Simulation summary

[DFT-PBEsol] zinc-blende beryllium monoxide, -1.5% biaxial strain in the (001) plane: εs = 6.9; vs measured: unstrained BeO (wurtzite, P63mc): static permittivity 6.5 (293 K, at 1 MHz)
[BEEF-vdW] Ni2InAuSn2 [P-4m2, no. 115]: N(E) within ~0.2 eV of EF = 0.533 states/eV per atom
[DFT (LDA)] HfRuIrAl [F-43m, no. 216]: polycrystalline longitudinal sound velocity = 5.409 km s⁻¹, vt (polycrystal) = 2.982 km s⁻¹, Debye temperature ΘD from the average sound velocity = 403.5 K
[rVV10] Be2Cl3I [Cm, no. 8]: Voigt–Reuss–Hill shear modulus = 6.32 GPa, Young's modulus (Voigt–Reuss–Hill average) = 16.19 GPa, ν (Hill average) = 0.282
[DFT-PBEsol] W2NbSi6 [Fmmm]: ΔHf = -0.49 eV atom⁻¹
[r2SCAN+D3(BJ)] Sn3GeS2Se6 [P3m1, no. 156], +2.4% uniaxial strain along [1-100]: energy relative to the unstrained structure = 4.510 meV per atom, axial stress under uniaxial loading (tensile positive) = 2.421 GPa
[DFT-HSE06] KAuO2 [C2/m]: theoretical Eg = 3.03 eV
[HISS] AgCuAl2S2Te2 [C2, no. 5]: volume = 24.2 Å³/atom
[PET-MAD-S 1.6 (machine-learned potential)] FrCsAg2Te2 [P-3m1]: Voigt–Reuss–Hill shear modulus = 11.34 GPa, Young's modulus (Voigt–Reuss–Hill average) = 29.33 GPa, elastic constant C11 = 49.88 GPa, elastic constant C12 = 26.12 GPa, elastic constant C13 = 11.26 GPa, elastic constant C33 = 29.45 GPa
[SCAN] SrTiNiAs2 [I-4m2, no. 119] (remark: doubtful: it includes the strain energy of another functional's geometry): ΔHf = -0.98 eV atom⁻¹
[DD-r2SCANH] CaMgS2O8 [P-3m1, no. 164]: theoretical lowest direct bandgap = 10.34 eV
[PET-OMat-S (machine-learned potential)] K2Li2SeTe [P4mm, no. 99]: volume = 27.7 Å³/atom
[MACE-MPA-0 (machine-learned potential)] Fe9SnSi2 [Immm]: vt (polycrystal) = 3.027 km s⁻¹, Debye temperature ΘD from the average sound velocity = 441.1 K
[r2SCAN+rVV10] AcF2I [P-3m1, no. 164], -1.6% uniaxial strain along [1-100]: energy relative to the unstrained structure = 1.794 meV per atom, axial stress under uniaxial loading (tensile positive) = -1.518 GPa
[r2SCAN+D3(BJ)] Cs4Li4Te3S [I4mm, no. 107]: average high-frequency dielectric constant = 4.168, zero-frequency electronic refractive index (directional average) = 2.042, optical anisotropy Δn (ne − no) = -0.079
[DFT-r2SCAN] CdZn2S3 [Cc, no. 9], at 8 GPa: longest center-to-vertex distance in the Zn coordination polyhedron = 2.281 Å, dilatation ΔV/V = -8.731 %
[r2SCAN+rVV10] Mg2CdZnTe4 [Amm2, no. 38]: effective mass of electrons = 0.17 m0
[DFT (LDA)] TaFe3Ni2 [Fmm2, no. 42]: net magnetic moment μ = 1.18 Bohr magnetons per atom
[PBEsol+U] Cu2CoCrO4 [C2/m, no. 12], +2.4% biaxial strain in the (001) plane (remark: doubtful: the run may have ended in a false, metastable or unconverged electronic or spin state): net magnetic moment μ = 0.25 Bohr magnetons per atom
[DFT-r2SCAN] AgPb2Br5 [C2/c, no. 15], at 0.5 GPa: minimum optical phonon frequency ω_min at the Γ point (imaginary modes negative) = 22.84 cm-1, average high-frequency dielectric constant = 5.538, zero-frequency electronic refractive index (directional average) = 2.353
[AM05] NaIn2BiI6 [R3]: bulk modulus B = 14 GPa
[DFT (LDA)] SbRh3 [Pm-3m, no. 221], -1.2% biaxial strain in the (001) plane (remark: without LO-TO splitting): highest phonon wavenumber at q = 0 (without LO–TO splitting) = 247 cm-1
[PET-MAD-S 1.6 (machine-learned potential)] AgAuAl2S4 [I-4]: ΔHf = -0.83 eV atom⁻¹
[r2SCAN+D3(BJ)-ATM] HfPt2Se6 [R-3]: effective mass of electrons = 0.74 m0
[DD-PBE0] MgHfN2 [R-3m, no. 166]: theoretical Eg = 2.07 eV
[DFT (LDA)] yttrium(III) nitride [P6_3/mmc, no. 194]: volume = 16.4 Å³/atom; vs measured: YN (Fm-3m): volume 14.65 Å³/atom (diffraction)
[DFT-HSE06] Ni3ZnSi2 [P6/mmm, no. 191]: theoretical Eg = 0.00 eV
[SevenNet-0 (machine-learned potential)] Bi6WO12 [R-3], +4.5% shear strain between [1-100] and [11-20]: energy relative to the unstrained structure = 2.455 meV per atom, shear stress = 1.075 GPa
[PET-OMAD-S+D3(BJ) (machine-learned potential)] GaBNAs [P-6m2, no. 187], -1% biaxial strain in the (0001) plane: volume = 14.8 Å³/atom
[PBEsol+SOC] B2 LuZn [Pm-3m, no. 221]: N(E) within ~0.2 eV of EF = 0.825 states/eV per atom, average vF = 3.945 10⁵ m/s
[HISS] lithium tetrathiophosphate [I-42m, no. 121]: theoretical lowest direct bandgap = 4.568 eV
[PET-OMat-S (machine-learned potential)] SrCa2TeSe2 [Cm, no. 8]: Voigt–Reuss–Hill shear modulus = 26.47 GPa, Young's modulus (Voigt–Reuss–Hill average) = 65.30 GPa, Γ-point frequency of the computational cell's topmost phonon branch = 235.3 cm-1, mixing energy relative to SrCa2Te3 and SrCa2Se3 in the P-3m1 structure = 21.51 meV per atom, ν (Hill average) = 0.234, polycrystalline longitudinal sound velocity = 4.281 km s⁻¹